Computed values

## BiSeO (I4/mmm), P substituting for Se, 1 in 10
AM05 results
remark: doubtful: the moment doesn't fit the electron count, so bands are partly filled on this k-mesh
total spin magnetic moment of the cell: 0.640 μB
maximum local spin moment: 0.082 μB

## TiV3 (Fm-3m, #225), point defect Hf_Ti, 1 in 8
OFR2 results
electronic density of states near the Fermi level (within about 0.4 eV): 1.789 states/eV per atom

## W2Ir5Pt (Amm2, #38), neutral point defect V_Pt, 32-atom cell
DFT-PBEsol results
electronic density of states near the Fermi level (within about 0.4 eV): 0.613 states/eV per atom

## LiNbO3-type ZnSnO3, point defect Re_Zn, 1 in 8
HISS results
remark: doubtful: differences from other cells or methods may come from unequal k-meshes, smearings or other settings
maximum local spin moment: 1.820 μB

## half-Heusler ZrNiGe (F-43m), (110) surface, 10.3 Å film
DFT-r2SCAN results
specific surface energy: 2.27 J/m²

## CaB2N4H16 (C2/m, #12), point defect Cd_B, 1 in 6
r2SCAN+D3(BJ) results
cell length a: 10.24 Å
b: 8.711 Å
c-axis length: 4.606 Å
⟨dNN⟩ (dopant site, 4-fold coordination): 1.788 Å
relative variation of the volume per atom: 6.821 %

## Nb2CSb(11-20) surface (R-3m, #166), 11.4 Å film
DFT (LDA) results
electronic density of states near the Fermi level (within about 0.2 eV): 0.724 states/eV per atom

## KBO2 (R-3c, #167), point defect Sn_B, 1 in 12
DD-r2SCANH results
computed gap between the highest occupied and lowest unoccupied levels: 4.617 eV
total spin magnetic moment of the cell: 1 μB
maximum local spin moment: 0.293 μB

## Ba2NiCu (R3m, #160), neutral point defect V_Cu, 28-atom cell, from the pure elements
DFT-HSE06 results
remark: doubtful: it includes the strain energy of another functional's geometry
defect formation energy: 0.44 eV

## majindeite (Mg2Mo3O8), point defect Ga_Mo, 1 in 6
DFT (LDA) results
remark: doubtful: it includes the strain energy of another functional's geometry
substitution energy E_sub: 1.39 eV

## BaLa4FeCu4O13 (P4/m), neutral O vacancy (next to 1 Cu and 1 Fe), 46-atom cell
DFT-PBEsol results
remark: doubtful
total spin magnetic moment of the cell: 7.166 μB

## KZnP (P6_3/mmc, #194), point defect As_P, 1 in 8
ωB97X results
computed max. energy gap near EF: 5.847 eV
computed gap between the highest occupied and lowest unoccupied levels: 5.847 eV

## Cs4MgAs2 (R-3m, #166)
DFT-PBEsol results
V/N: 46.8 Å3/atom

## Hf2Ni4ZnAl(10-10) surface (P-3m1, #164), 10.5 Å film
SG4 results
remark: doubtful: it includes the strain energy of another functional's geometry
specific surface energy: 2.68 J/m²

## BaZnOS (Pca21), (100) surface, 12.5 Å film
DFT-r2SCAN results
E_vac − E_VBM: 4.39 eV

## InSeS (P2_1/c, #14), point defect Cd_In, 1 in 8
DFT-PBEsol results
substitution energy E_sub: 0.93 eV

## orthorhombic LaGaO3 (Pnma), C substituting for O (site 1 of 2), 1 in 24
DFT-r2SCAN results
remark: doubtful: two programs disagree under PBEsol
maximum local spin moment: 1.088 μB

## Na2MgSnSe4(100) surface (I-4, #82), 17.2 Å film
DFT-HSE06 results
computed VBM–CBM gap: 2.60 eV

## Nb8Ta3AlMo4 (Pm-3m)
MS1 results
remark: doubtful: it includes the strain energy of another functional's geometry
energy relative to the composition-weighted average of Nb2AlMo and Nb2TaMo in their Fm-3m forms: -18.76 meV atom⁻¹

## RuPtNi2(110) surface (P4/mmm, #123), 11.2 Å film
mBEEF results
electronic density of states near the Fermi level (within about 0.2 eV): 1.093 states/eV per atom

## wolframite-type NiMoO4(001) surface, 4.9 Å film
PBEsol+DMFT results
remark: not the ground state
computed VBM–CBM gap: 2.82 eV
experiment: bulk NiMoO4 (P2/c): band gap 1.7 eV (polycrystal, 295 K, optical reflectance edge)

## Rb2MgZn2Se4(010) surface (C2/m, #12), 6.0 Å film
HISS results
computed smallest direct gap: 1.806 eV

## PtAu2Sn3 (R-3c, #167), point defect In_Sn, 1 in 12
SOGGA results
remark: doubtful: it includes the strain energy of another functional's geometry
substitution energy E_sub: 0.06 eV

## Zr4NiGa (P4/mcc), (101) surface, 6.1 Å film
DFT (LDA) results
electronic density of states near the Fermi level (within about 0.2 eV): 1.322 states/eV per atom

## HfTaS2Te2 (P3m1, #156)
r2SCAN+D3(BJ)-ATM results
electronic density of states near the Fermi level (within about 0.4 eV): 0.429 states/eV per atom

## Rb2Cd2OSe2 (C2/m, #12), point defect P_Se, 1 in 8
DFT (LDA) results
total spin magnetic moment of the cell: 1 μB
maximum local spin moment: 0.586 μB

## CaCu2As2 (P-3m1)
DFT (LDA) results
electronic density of states near the Fermi level (within about 0.2 eV): 0.610 states/eV per atom

## Ba2PdAu3Zn4 (P-4m2, #115), point defect Ga_Au (4-fold site), 1 in 12
r2SCAN+SOC results
remark: doubtful: it includes the strain energy of another functional's geometry
substitution energy E_sub: 0.56 eV

## ZrMoS2Te2 (Cm), Ta substituting for Zr, 16.7% Ta
BEEF-vdW results
electronic density of states near the Fermi level (within about 0.4 eV): 0.630 states/eV per atom

## Ti2NbSn (P4/mmm, #123)
DFT-PBEsol results
electronic density of states near the Fermi level (within about 0.4 eV): 0.846 states/eV per atom

## BaGdO3(10-10) surface (R-3c, #167), 7.1 Å film
DFT-PBEsol results
maximum local spin moment: 6.709 μB

## Cs3MoO3F3 (R3, #146), point defect Cl_O, 1 in 9
DFT-r2SCAN results
remark: doubtful: differences from other cells or methods may come from unequal k-meshes, smearings or other settings
maximum local spin moment: 0.501 μB